At the PBEsol level, TaNbVC2N in Pm shows a density of 9.256 g/cm³, a mean distance to the nearest neighbour of 2.068 Å, a lattice constant a of 5.069 Å, a lattice constant b of 5.741 Å, a lattice constant c of 5.134 Å and a β of the conventional cell of 119.4 °.
According to PBEsol, a (010) film of CoFe (roughly 12 Å in thickness, a {110} face of the cubic parent, outermost iron substituted with molybdenum) has a density of states within about 0.2 eV of the Fermi level of 1.247 states/eV per atom, a spin polarisation near the Fermi level of -41.26 % and a largest spin moment on one atom of 2.556 μB.
At the PBEsol level, a sheet of PtS2 (under +2% of biaxial strain in its plane) shows an electron affinity of 4.6 eV.
According to PBEsol, a (111)-oriented surface of L12-ordered Fe3Pt (4.2 Å slab) has a work function of 4.9 eV.
At the PBE level, a (110)-oriented surface of MnFeNi in I4mm (6.9 Å slab) (remark: not the ground state) shows a surface energy of 2.1 J/m².
At the PBEsol level, the (10-10) surface of SnC in P63mc (6.2 Å film, hydrogen-capped) shows an electron affinity of 2.5 eV.
According to PBEsol, a neutral vacancy on the N sublattice (VN) in In3NPSb in P3m1 (24-atom supercell, elemental reference states) has a formation energy of -1.2 eV.
At the r2SCAN level, vanadium-site Ta (Ta(V)) (site 2 of 2) in V3CrO8 in Cmmm (1 in every 6 substituted) (remark: doubtful: it includes the strain energy of another functional's geometry) shows a substitution energy of -2.1 eV.
According to revPBE, a (001) film of RuPt4 (roughly 14 Å in thickness, a {110} face of the cubic parent, outermost platinum substituted with palladium) has a density of states within about 0.2 eV of the Fermi level of 1.132 states/eV per atom.
At the PBEsol level, the (010) surface of NiSb2 in Pnnm (15.7 Å film) shows a work function of 4.5 eV.
According to MACE-MPA-0 (machine-learned potential), a (010)-oriented surface of ordered Hf0.5Zr0.5O2 in Pmmn (7.2 Å slab) has a surface energy of 0.9 J/m².
According to PBE+D3(BJ), a sheet of ordered In0.5Al0.25Ga0.25Se0.5Te0.5 in Pm (1 ML) has a mean distance to the nearest neighbour of 2.583 Å, a height between the outermost atoms of 5.279 Å, a lattice constant a of 4.021 Å and a lattice constant b of 6.981 Å.
According to PBE, In-site Eu (EuIn) in hexagonal InN (25% Eu substitution) has a calculated gap between filled and empty levels of 0.000 eV.
According to PBE+D3(BJ), the neutral F interstitial (F(i)) in PI3 in R-3 (32-atom host supercell) has a net spin moment of the cell of 1.001 μB and a largest spin moment on one atom of 0.149 μB.
At the PBE level, Sb-site Se (SeSb) in SrCuSb in P6_3/mmc (1 in every 8 substituted) (remark: doubtful) shows a substitution energy of -0.2 eV.
At the LDA level, a (10-11)-oriented surface of GaAlO3 in R-3 (8.1 Å slab) (remark: doubtful: it includes the strain energy of another functional's geometry) shows a surface energy of 2.3 J/m².
At the HSE06 level, a neutral vacancy on the O sublattice (VO) (next to 2 Ge) in Cs2TiGe3O9 in P6_3/m (30-atom host supercell) shows a calculated widest gap near the Fermi level of 3.576 eV and a calculated gap between filled and empty levels of 3.576 eV.
At the r2SCAN+rVV10 level, NbWSe4 in Pmmn shows a density of states within about 0.4 eV of the Fermi level of 0.427 states/eV per atom.
According to LDA, α-Sn in Fd-3m has a volume of 34 Å³ per atom. Measurements on it find a volume of 34.19 Å³/atom (diffraction).
At the RPBE level, SnGeO4 in P21/c (remark: doubtful: it includes the strain energy of another functional's geometry) shows a formation energy of -1.3 eV per atom.
According to PBEsol, ordered Hf0.25Ti0.75O2 in C222 has an electron effective mass of 0.66 electron masses.
According to PBE, a (11-20)-oriented surface of LiCrSSe in R3m (7.2 Å slab) has a magnetic moment of 0.8 μB per atom.
According to r2SCAN, Pt3Te2Se2S2 in P1 (remark: doubtful: it includes the strain energy of another functional's geometry) has an energy of mixing from Pt3Se4S2 and Pt3Te4S2 in the R3 structure of 8.613 meV/atom.
At the PBEsol level, a sheet of GeBiAsSe4 (remark: doubtful) shows a work function of 4.8 eV.